Calculated properties

Q: What does LDA give for Ca2AgCuAs2 (P-6m2) (remark: doubtful: it includes the strain energy of another functional's geometry)?
A: The enthalpy of formation is -0.8 eV per atom.

Task: estimate the PET-OMAD-S (machine-learned potential) result for Y2AlInN4 (Cmmm).
Answer: lowest q = 0 optical phonon frequency ν_opt (minus sign if imaginary) -198.0 cm-1

Q: What does r²SCAN give for Lu5CuSe6S2 (R3m)?
A: The CBM effective mass is 0.46 m0.

Q: What does PET-OMat-S (machine-learned potential) give for CaAgBi (P4/nmm)?
A: The lowest q = 0 optical phonon frequency ν_opt (minus sign if imaginary) is 38.98 cm-1.

Task: estimate the MACE-MPA-0 (machine-learned potential) result for La4PTe2Se (P2/m).
Answer: enthalpy of formation -1.8 eV per atom

Q: What does sX-LDA give for Al3B2Sb5 (I-4m2) (-4.5% biaxial strain in the (001) plane)?
A: The computed band gap Eg is 0.3 eV.

Q: What does EAM (force field) give for NiAgPt5 (R3m)?
A: The volume is 15 Å3/atom.

Task: estimate the r²SCAN result for Ba4BiO6 (R-3c).
Answer: density of electronic states g(E) within roughly 0.4 eV on either side of the Fermi level 0.235 states/eV per atom

Task: estimate the WC result for PbZrF6 (Cmme).
Answer: directional harmonic mean hole mass ⟨1/mh*⟩⁻¹ 0.898 m0

Q: What does r²SCAN give for Zr2Sn (Pnma)?
A: The volumetric mass density is 7.460 g/cm^3, the average distance from each atom to its closest neighbor is 3.006 Å, the a is 5.995 Å, the lattice constant b is 4.849 Å, the length of lattice vector c is 9.224 Å and the shortest distance between tin and a neighbouring atom is 3.001 Å.

Task: estimate the r²SCAN result for Co3Ag6Sn2Bi (P3m1).
Answer: volume 18 Å3/atom

Task: estimate the PBEsol+DMFT result for TiSi (P2_13) (on the lattice of MnSi).
Answer: largest lasting magnetic moment of any d shell in the paramagnetic regime 0.139 Bohr magnetons, largest unscreened (instantaneous) d-shell local moment 1.661 Bohr magnetons and quasi-particle mass in units of the bare band mass 1.108

Q: What does PBEsol+DMFT give for PtFe4Ni3 (C2) (+1.5% uniaxial strain along [100])?
A: The largest lasting magnetic moment of any d shell in the paramagnetic regime is 2.219 Bohr magnetons and the largest unscreened (instantaneous) d-shell local moment is 2.588 Bohr magnetons.

Task: estimate the HISS+SOC result for Ba2LuInAu2Te6 (C2/m).
Answer: computed minimum direct energy gap 0.365 eV and directional harmonic mean hole mass ⟨1/mh*⟩⁻¹ 0.265 m0

Task: estimate the PET-OMat-S+D3(BJ) (machine-learned potential) result for C23H11F5O2S2 (P-1) (at 0.5 GPa).
Answer: lowest q = 0 optical phonon frequency ν_opt (minus sign if imaginary) 32.42 cm-1

Q: What does HSE give for A15 V3Pb (Pm-3n)?
A: The enthalpy of formation is 0.1 eV per atom.

Q: What does PET-OMat-S (machine-learned potential) give for Na2CdSTe (P3m1) (remark: without LO-TO splitting)?
A: The highest optical phonon frequency at Γ is 237 cm-1.

Q: What does PBEsol0 give for SrCaZnP2 (Cmc2_1) (-1% biaxial strain in the (001) plane)?
A: The computed band gap Eg is 2.2 eV.

Task: estimate the MACE-MPA-0 (machine-learned potential) result for Mg2AlBiO6 (R3) (+1.6% biaxial strain in the (0001) plane, other dimensions held).
Answer: E_strain 6.893 meV per atom and mean biaxial stress (tension positive) 6.013 GPa

Task: estimate the r²SCAN result for UH2O4 (Cmce).
Answer: volume 11 Å3/atom
In experiments on UH2O4 (Pbca), the volume is 12.59 Å³/atom (diffraction).

Task: estimate the PET-MAD-S 1.6 (machine-learned potential) result for MgZnSe2 (P3m1).
Answer: enthalpy of formation -1.2 eV per atom

Q: What does r2SCAN+rVV10 give for TiNiPt2AlGa (Pmm2) (Pmm2 order with 100% unlike pairs) (remark: doubtful: it includes the strain energy of another functional's geometry)?
A: The enthalpy of formation is -0.7 eV per atom.

Q: What does MACE-MPA-0 (machine-learned potential) give for Mg3Y3Hg3TlIn2 (Imm2)?
A: The volume is 24 Å3/atom.

Task: estimate the HSE12 result for NiAs-type NbS (P6_3/mmc).
Answer: computed band gap Eg 0.0 eV

Task: estimate the r²SCAN result for HfNbCPb (P-3m1).
Answer: density of electronic states g(E) within roughly 0.2 eV on either side of the Fermi level 0.386 states/eV per atom

Q: What does mBEEF give for PbSrPBr (R3m)?
A: The CBM effective mass is 0.30 m0.

Task: estimate the HSE result for Mn4NO (I4_1md) (remark: not the ground state).
Answer: net magnetic moment μ 2.4 Bohr magnetons per atom

Task: estimate the PET-OMat-S (machine-learned potential) result for tetragonal Mo5Si3 (+1.5% uniaxial strain along [110], other dimensions held).
Answer: E_strain 4.040 meV per atom and tension-positive uniaxial stress 5.914 GPa

Q: What does EAM (force field) give for TiNi7 (P-6m2)?
A: The Voigt–Reuss–Hill shear modulus is 66.33 GPa, the Young's modulus E in the Hill approximation is 173.9 GPa, the C11 is 273.0 GPa, the C12 is 127.5 GPa, the C13 is 79.52 GPa and the C33 is 266.4 GPa.

Q: What does LAK give for TaCo (P4/mmm) (remark: not the ground state)?
A: The computed band gap Eg is 0.0 eV.

Q: What does r²SCAN give for La4RuNi3 (Pmm2) (remark: doubtful: it relaxed to a cell whose proportions differ from the given one's by over 8%; without LO-TO splitting)?
A: The highest optical phonon frequency at Γ is 136 cm-1.

Task: estimate the PET-OMat-S (machine-learned potential) result for Fe5Al3 (Im-3m) (-1% biaxial strain in the (001) plane).
Answer: E_strain 1.312 meV per atom and mean biaxial stress (tension positive) -1.808 GPa